DFT results

Compound & Space group & Case & Method & Remark & Result & observed \\
\hline
LiCuO & I4/mmm & temperature: 300 & Boltzmann equation in the hybrid HSE06 & - & mean lattice thermal conductivity at 300 K by the Boltzmann equation in HSE06 7.06 W/(m K); lattice thermal conductivity in its worst direction at 300 K by the Boltzmann equation in HSE06 6.05 W/(m K); ratio of the best direction's lattice thermal conductivity to the worst's at 300 K by the Boltzmann equation in HSE06 1.25; mean width of the phonons, as a share of their frequency, at 300 K by the Boltzmann equation in HSE06 2.71 %; share of the lattice thermal conductivity that is tunnelling between modes at 300 K by the Boltzmann equation in HSE06 4.36 % & - \\
HfGeTe$_4$ & Cmc2$_1$ & temperature: 300 & Boltzmann equation in the hybrid HSE06+D3 & relaxed again to a volume 8% smaller than its try's & mean lattice thermal conductivity at 300 K by the Boltzmann equation in HSE06 3.77 W/(m K); lattice thermal conductivity in its worst direction at 300 K by the Boltzmann equation in HSE06 1.69 W/(m K); ratio of the best direction's lattice thermal conductivity to the worst's at 300 K by the Boltzmann equation in HSE06 3.88; mean width of the phonons, as a share of their frequency, at 300 K by the Boltzmann equation in HSE06 0.80 %; share of the lattice thermal conductivity that is tunnelling between modes at 300 K by the Boltzmann equation in HSE06 1.00 % & - \\
MgZnO2 & P3m1 & temperature: 300 & Boltzmann equation in the hybrid HSE06 & - & mean lattice thermal conductivity at 300 K by the Boltzmann equation in HSE06 49.58 W/(m K); lattice thermal conductivity in its worst direction at 300 K by the Boltzmann equation in HSE06 38.19 W/(m K); ratio of the best direction's lattice thermal conductivity to the worst's at 300 K by the Boltzmann equation in HSE06 1.45; mean width of the phonons, as a share of their frequency, at 300 K by the Boltzmann equation in HSE06 0.83 %; share of the lattice thermal conductivity that is tunnelling between modes at 300 K by the Boltzmann equation in HSE06 0.22 % & - \\
Ag$_2$InBS$_4$ & I-4 & temperature: 300 & Boltzmann equation in the hybrid HSE06 & - & mean lattice thermal conductivity at 300 K by the Boltzmann equation in HSE06 0.79 W/(m K); lattice thermal conductivity in its worst direction at 300 K by the Boltzmann equation in HSE06 0.69 W/(m K); ratio of the best direction's lattice thermal conductivity to the worst's at 300 K by the Boltzmann equation in HSE06 1.23; mean width of the phonons, as a share of their frequency, at 300 K by the Boltzmann equation in HSE06 3.64 %; share of the lattice thermal conductivity that is tunnelling between modes at 300 K by the Boltzmann equation in HSE06 14.61 % & - \\
stannite CuZn$_2$GaSe$_4$ & I-42m & temperature: 300 & Boltzmann equation in the hybrid HSE06 & - & mean lattice thermal conductivity at 300 K by the Boltzmann equation in HSE06 8.48 W/(m K); lattice thermal conductivity in its worst direction at 300 K by the Boltzmann equation in HSE06 8.10 W/(m K); ratio of the best direction's lattice thermal conductivity to the worst's at 300 K by the Boltzmann equation in HSE06 1.14; mean width of the phonons, as a share of their frequency, at 300 K by the Boltzmann equation in HSE06 1.40 %; share of the lattice thermal conductivity that is tunnelling between modes at 300 K by the Boltzmann equation in HSE06 2.00 % & - \\
KSc(CO$_3$)$_2$ & R-3 & temperature: 300 & Boltzmann equation in the hybrid HSE06 & - & mean lattice thermal conductivity at 300 K by the Boltzmann equation in HSE06 1.91 W/(m K); lattice thermal conductivity in its worst direction at 300 K by the Boltzmann equation in HSE06 0.79 W/(m K); ratio of the best direction's lattice thermal conductivity to the worst's at 300 K by the Boltzmann equation in HSE06 3.14; mean width of the phonons, as a share of their frequency, at 300 K by the Boltzmann equation in HSE06 5.27 %; share of the lattice thermal conductivity that is tunnelling between modes at 300 K by the Boltzmann equation in HSE06 17.28 % & - \\
Cd2BeTe3 & Cmc21 & temperature: 300 & Boltzmann equation in the hybrid HSE06 & - & mean lattice thermal conductivity at 300 K by the Boltzmann equation in HSE06 5.03 W/(m K); lattice thermal conductivity in its worst direction at 300 K by the Boltzmann equation in HSE06 4.76 W/(m K); ratio of the best direction's lattice thermal conductivity to the worst's at 300 K by the Boltzmann equation in HSE06 1.12; mean width of the phonons, as a share of their frequency, at 300 K by the Boltzmann equation in HSE06 0.91 %; share of the lattice thermal conductivity that is tunnelling between modes at 300 K by the Boltzmann equation in HSE06 1.35 % & - \\
Y2ZrO5 & Pnma & temperature: 300 & Boltzmann equation in the hybrid HSE06 & - & mean lattice thermal conductivity at 300 K by the Boltzmann equation in HSE06 1.60 W/(m K); lattice thermal conductivity in HSE06 at 300 K in the worst direction 1.49 W/(m K); ratio of the lattice thermal conductivity in HSE06 at 300 K in the best direction to that in the worst 1.18; mean width of the phonons, as a share of their frequency, in HSE06 at 300 K 7.4 %; share of the lattice thermal conductivity that is tunnelling between modes at 300 K by the Boltzmann equation in HSE06 44.13 % & - \\
rocksaline MgMoN$_2$ & - & temperature: 300 & Boltzmann equation in the hybrid HSE06 & - & mean lattice thermal conductivity at 300 K by the Boltzmann equation in HSE06 59.63 W/(m K); lattice thermal conductivity in its worst direction at 300 K by the Boltzmann equation in HSE06 31.78 W/(m K); ratio of the best direction's lattice thermal conductivity to the worst's at 300 K by the Boltzmann equation in HSE06 2.31; mean width of the phonons, as a share of their frequency, at 300 K by the Boltzmann equation in HSE06 0.44 %; share of the lattice thermal conductivity that is tunnelling between modes at 300 K by the Boltzmann equation in HSE06 0.25 % & - \\
MgGaF5 & C2221 & temperature: 300 & Boltzmann equation in the hybrid HSE06 & - & mean lattice thermal conductivity at 300 K by the Boltzmann equation in HSE06 5.28 W/(m K); lattice thermal conductivity in its worst direction at 300 K by the Boltzmann equation in HSE06 4.81 W/(m K); ratio of the best direction's lattice thermal conductivity to the worst's at 300 K by the Boltzmann equation in HSE06 1.26; mean width of the phonons, as a share of their frequency, at 300 K by the Boltzmann equation in HSE06 2.28 %; share of the lattice thermal conductivity that is tunnelling between modes at 300 K by the Boltzmann equation in HSE06 9.60 % & - \\
SrGeO$_3$ & P-1 & temperature: 300 & Boltzmann equation in the hybrid HSE06 & - & mean lattice thermal conductivity at 300 K by the Boltzmann equation in HSE06 1.83 W/(m K); lattice thermal conductivity in its worst direction at 300 K by the Boltzmann equation in HSE06 1.51 W/(m K); ratio of the best direction's lattice thermal conductivity to the worst's at 300 K by the Boltzmann equation in HSE06 1.47; mean width of the phonons, as a share of their frequency, at 300 K by the Boltzmann equation in HSE06 2.71 %; share of the lattice thermal conductivity that is tunnelling between modes at 300 K by the Boltzmann equation in HSE06 18.89 % & - \\
In6WO12 & R-3 & temperature: 300 & Boltzmann equation in the hybrid HSE06 & - & mean lattice thermal conductivity at 300 K by the Boltzmann equation in HSE06 3.07 W/(m K); lattice thermal conductivity in its worst direction at 300 K by the Boltzmann equation in HSE06 2.88 W/(m K); ratio of the best direction's lattice thermal conductivity to the worst's at 300 K by the Boltzmann equation in HSE06 1.20; mean width of the phonons, as a share of their frequency, at 300 K by the Boltzmann equation in HSE06 4.66 %; share of the lattice thermal conductivity that is tunnelling between modes at 300 K by the Boltzmann equation in HSE06 23.53 % & - \\
Sc$_2$MoO$_6$ & P321 & temperature: 300 & Boltzmann equation in the hybrid HSE06 & - & mean lattice thermal conductivity at 300 K by the Boltzmann equation in HSE06 2.70 W/(m K); lattice thermal conductivity in HSE06 at 300 K in the worst direction 2.54 W/(m K); ratio of the best direction's lattice thermal conductivity to the worst's at 300 K by the Boltzmann equation in HSE06 1.09; mean width of the phonons, as a share of their frequency, at 300 K by the Boltzmann equation in HSE06 4.51 %; share of the lattice thermal conductivity that is tunnelling between modes at 300 K by the Boltzmann equation in HSE06 29.92 % & - \\
ZnCN$_2$ & I-42d & temperature: 300 & Boltzmann equation in the hybrid HSE06 & - & mean lattice thermal conductivity at 300 K by the Boltzmann equation in HSE06 7.58 W/(m K); lattice thermal conductivity in its worst direction at 300 K by the Boltzmann equation in HSE06 7.37 W/(m K); ratio of the best direction's lattice thermal conductivity to the worst's at 300 K by the Boltzmann equation in HSE06 1.09; mean width of the phonons, as a share of their frequency, at 300 K by the Boltzmann equation in HSE06 1.94 %; share of the lattice thermal conductivity that is tunnelling between modes at 300 K by the Boltzmann equation in HSE06 4.03 % & - \\
MnVO4 & Imma & temperature: 300 & Boltzmann equation in the hybrid HSE06 & without scattering by spins & mean lattice thermal conductivity at 300 K by the Boltzmann equation in HSE06 8.15 W/(m K); lattice thermal conductivity in its worst direction at 300 K by the Boltzmann equation in HSE06 2.63 W/(m K); ratio of the best direction's lattice thermal conductivity to the worst's at 300 K by the Boltzmann equation in HSE06 5.13 & - \\
Rh2WO6 & P42/mnm & temperature: 300 & Boltzmann equation in the hybrid HSE06 & - & mean lattice thermal conductivity at 300 K by the Boltzmann equation in HSE06 20.42 W/(m K); lattice thermal conductivity in its worst direction at 300 K by the Boltzmann equation in HSE06 16.20 W/(m K); ratio of the best direction's lattice thermal conductivity to the worst's at 300 K by the Boltzmann equation in HSE06 1.39; mean width of the phonons, as a share of their frequency, at 300 K by the Boltzmann equation in HSE06 0.96 % & - \\
MgSn(BO$_3$)$_2$ & R-3 & temperature: 300, grain: 1000 & Boltzmann equation in the hybrid HSE06 & - & mean lattice thermal conductivity at 300 K by the Boltzmann equation in HSE06 14.19 W/(m K); lattice thermal conductivity in its worst direction at 300 K by the Boltzmann equation in HSE06 10.73 W/(m K); ratio of the best direction's lattice thermal conductivity to the worst's at 300 K by the Boltzmann equation in HSE06 1.48; mean width of the phonons, as a share of their frequency, at 300 K by the Boltzmann equation in HSE06 0.86 %; share of the lattice thermal conductivity that is tunnelling between modes at 300 K by the Boltzmann equation in HSE06 1.81 %; mean lattice thermal conductivity in grains of 1000 nm at 300 K by the Boltzmann equation in HSE06 12.70 W/(m K) & - \\
Gd3CuO6 & P-1 & temperature: 300 & Boltzmann equation in the hybrid HSE06 & without scattering by spins & mean lattice thermal conductivity at 300 K by the Boltzmann equation in HSE06 3.68 W/(m K); lattice thermal conductivity in its worst direction at 300 K by the Boltzmann equation in HSE06 3.09 W/(m K); ratio of the best direction's lattice thermal conductivity to the worst's at 300 K by the Boltzmann equation in HSE06 1.32 & - \\
Cu$_2$FeI$_4$ & I-42m & temperature: 300 & Boltzmann equation in the hybrid HSE06 & without scattering by spins & mean lattice thermal conductivity at 300 K by the Boltzmann equation in HSE06 1.66 W/(m K); lattice thermal conductivity in its worst direction at 300 K by the Boltzmann equation in HSE06 1.59 W/(m K); ratio of the best direction's lattice thermal conductivity to the worst's at 300 K by the Boltzmann equation in HSE06 1.13 & - \\
chalcopyrite CuGaTe$_2$ & - & temperature: 300 & Boltzmann equation in the hybrid HSE06 & - & mean lattice thermal conductivity at 300 K by the Boltzmann equation in HSE06 9.89 W/(m K); lattice thermal conductivity in its worst direction at 300 K by the Boltzmann equation in HSE06 9.74 W/(m K); ratio of the best direction's lattice thermal conductivity to the worst's at 300 K by the Boltzmann equation in HSE06 1.05; mean width of the phonons, as a share of their frequency, at 300 K by the Boltzmann equation in HSE06 1.07 %; share of the lattice thermal conductivity that is tunnelling between modes at 300 K by the Boltzmann equation in HSE06 1.29 % & thermal conductivity = 5.5 W/(m K) (polycrystal, 97% dense, 300 K, absolute steady-state method) \\
CuCd2AlTe4 & I-4 & temperature: 300 & Boltzmann equation in the hybrid HSE06 & - & mean lattice thermal conductivity at 300 K by the Boltzmann equation in HSE06 4.78 W/(m K); lattice thermal conductivity in its worst direction at 300 K by the Boltzmann equation in HSE06 4.46 W/(m K); ratio of the best direction's lattice thermal conductivity to the worst's at 300 K by the Boltzmann equation in HSE06 1.11; mean width of the phonons, as a share of their frequency, at 300 K by the Boltzmann equation in HSE06 1.40 %; share of the lattice thermal conductivity that is tunnelling between modes at 300 K by the Boltzmann equation in HSE06 2.00 % & - \\
ordered Mg$_{0.5}$Cd$_{0.5}$SiP$_2$ & I-4 & temperature: 300 & Boltzmann equation in the hybrid HSE06 & - & mean lattice thermal conductivity at 300 K by the Boltzmann equation in HSE06 14.18 W/(m K); lattice thermal conductivity in its worst direction at 300 K by the Boltzmann equation in HSE06 13.07 W/(m K); ratio of the best direction's lattice thermal conductivity to the worst's at 300 K by the Boltzmann equation in HSE06 1.13; mean width of the phonons, as a share of their frequency, at 300 K by the Boltzmann equation in HSE06 0.73 %; share of the lattice thermal conductivity that is tunnelling between modes at 300 K by the Boltzmann equation in HSE06 0.72 % & - \\
Sr2GeSe4 & Ama2 & temperature: 300 & Boltzmann equation in the hybrid HSE06 & - & mean lattice thermal conductivity at 300 K by the Boltzmann equation in HSE06 0.38 W/(m K); lattice thermal conductivity in its worst direction at 300 K by the Boltzmann equation in HSE06 0.33 W/(m K); ratio of the best direction's lattice thermal conductivity to the worst's at 300 K by the Boltzmann equation in HSE06 1.35; mean width of the phonons, as a share of their frequency, at 300 K by the Boltzmann equation in HSE06 7.39 %; share of the lattice thermal conductivity that is tunnelling between modes at 300 K by the Boltzmann equation in HSE06 49.22 % & - \\
In2GeTe & I-42d & temperature: 300 & Boltzmann equation in the hybrid HSE06 & k-mesh untested & mean lattice thermal conductivity at 300 K by the Boltzmann equation in HSE06 5.51 W/(m K); lattice thermal conductivity in its worst direction at 300 K by the Boltzmann equation in HSE06 5.07 W/(m K); ratio of the best direction's lattice thermal conductivity to the worst's at 300 K by the Boltzmann equation in HSE06 1.13 & - \\
Ca$_2$CdAs$_2$ & Cmc2$_1$ & temperature: 300 & Boltzmann equation in the hybrid HSE06+D3 & - & mean lattice thermal conductivity at 300 K by the Boltzmann equation in HSE06 1.67 W/(m K); lattice thermal conductivity in its worst direction at 300 K by the Boltzmann equation in HSE06 1.35 W/(m K); ratio of the best direction's lattice thermal conductivity to the worst's at 300 K by the Boltzmann equation in HSE06 1.69; mean width of the phonons, as a share of their frequency, at 300 K by the Boltzmann equation in HSE06 2.90 %; share of the lattice thermal conductivity that is tunnelling between modes at 300 K by the Boltzmann equation in HSE06 11.00 % & - \\
ordered Mg$_{0.5}$Cd$_{0.5}$Te & P-4m2 & temperature: 300 & Boltzmann equation in the hybrid HSE06 & - & mean lattice thermal conductivity at 300 K by the Boltzmann equation in HSE06 6.37 W/(m K); lattice thermal conductivity in its worst direction at 300 K by the Boltzmann equation in HSE06 5.72 W/(m K); ratio of the best direction's lattice thermal conductivity to the worst's at 300 K by the Boltzmann equation in HSE06 1.17; mean width of the phonons, as a share of their frequency, at 300 K by the Boltzmann equation in HSE06 1.10 %; share of the lattice thermal conductivity that is tunnelling between modes at 300 K by the Boltzmann equation in HSE06 0.65 % & - \\
Hg$_2$CdSe$_3$ & Imm2 & temperature: 300 & Boltzmann equation in the hybrid HSE06 & - & mean lattice thermal conductivity at 300 K by the Boltzmann equation in HSE06 1.09 W/(m K); lattice thermal conductivity in its worst direction at 300 K by the Boltzmann equation in HSE06 1.03 W/(m K); ratio of the best direction's lattice thermal conductivity to the worst's at 300 K by the Boltzmann equation in HSE06 1.12; mean width of the phonons, as a share of their frequency, at 300 K by the Boltzmann equation in HSE06 4.50 %; share of the lattice thermal conductivity that is tunnelling between modes at 300 K by the Boltzmann equation in HSE06 7.00 % & - \\
BaY$_2$O$_4$ & Pnma & temperature: 300 & Boltzmann equation in the hybrid HSE06 & - & mean lattice thermal conductivity at 300 K by the Boltzmann equation in HSE06 4.97 W/(m K); lattice thermal conductivity in its worst direction at 300 K by the Boltzmann equation in HSE06 3.09 W/(m K); ratio of the best direction's lattice thermal conductivity to the worst's at 300 K by the Boltzmann equation in HSE06 2.63; mean width of the phonons, as a share of their frequency, at 300 K by the Boltzmann equation in HSE06 2.27 %; share of the lattice thermal conductivity that is tunnelling between modes at 300 K by the Boltzmann equation in HSE06 7.93 % & thermal conductivity = 3.1 W/(m K) (orthorhombic, 298 K) \\
Mg$_2$ZnSeS$_2$ & Cmc2$_1$ & temperature: 300 & Boltzmann equation in the hybrid HSE06 & - & mean lattice thermal conductivity at 300 K by the Boltzmann equation in HSE06 11.40 W/(m K); lattice thermal conductivity in its worst direction at 300 K by the Boltzmann equation in HSE06 10.48 W/(m K); ratio of the best direction's lattice thermal conductivity to the worst's at 300 K by the Boltzmann equation in HSE06 1.24; mean width of the phonons, as a share of their frequency, at 300 K by the Boltzmann equation in HSE06 0.98 %; share of the lattice thermal conductivity that is tunnelling between modes at 300 K by the Boltzmann equation in HSE06 1.37 % & - \\
zircon-type NbBO$_4$ & - & temperature: 300 & Boltzmann equation in the hybrid HSE06 & - & mean lattice thermal conductivity at 300 K by the Boltzmann equation in HSE06 40.62 W/(m K); lattice thermal conductivity in its worst direction at 300 K by the Boltzmann equation in HSE06 36.07 W/(m K); ratio of the best direction's lattice thermal conductivity to the worst's at 300 K by the Boltzmann equation in HSE06 1.38; mean width of the phonons, as a share of their frequency, at 300 K by the Boltzmann equation in HSE06 0.62 %; share of the lattice thermal conductivity that is tunnelling between modes at 300 K by the Boltzmann equation in HSE06 1.26 % & - \\
Zn$_2$SiO$_4$-II & - & temperature: 300 & Boltzmann equation in the hybrid HSE06 & - & mean lattice thermal conductivity at 300 K by the Boltzmann equation in HSE06 12.47 W/(m K); lattice thermal conductivity in its worst direction at 300 K by the Boltzmann equation in HSE06 12.29 W/(m K); ratio of the best direction's lattice thermal conductivity to the worst's at 300 K by the Boltzmann equation in HSE06 1.05; mean width of the phonons, as a share of their frequency, at 300 K by the Boltzmann equation in HSE06 1.25 %; share of the lattice thermal conductivity that is tunnelling between modes at 300 K by the Boltzmann equation in HSE06 2.09 % & - \\
Zn2GeSiP4 & I-4 & temperature: 300 & Boltzmann equation in the hybrid HSE06 & - & mean lattice thermal conductivity at 300 K by the Boltzmann equation in HSE06 30.19 W/(m K); lattice thermal conductivity in its worst direction at 300 K by the Boltzmann equation in HSE06 29.63 W/(m K); ratio of the best direction's lattice thermal conductivity to the worst's at 300 K by the Boltzmann equation in HSE06 1.03; mean width of the phonons, as a share of their frequency, at 300 K by the Boltzmann equation in HSE06 0.70 %; share of the lattice thermal conductivity that is tunnelling between modes at 300 K by the Boltzmann equation in HSE06 0.00 % & - \\